Simulation summary

| Crystal | Space group | experiment | Theory | Result |
|---|---|---|---|---|
| CsCuS6 | P-1 | volume 25.24 Å³/atom (diffraction) | LDA | volume 22.8 Å³ per atom |
| Cs2Hg3S4 | Ibam | a = 6.278, b = 11.601, c = 14.431 Å (293 K, diffraction, on the paper's own axes) | BEEF-vdW | lattice constant a 6.493 Å; lattice constant b 12.131 Å; lattice constant c 14.842 Å |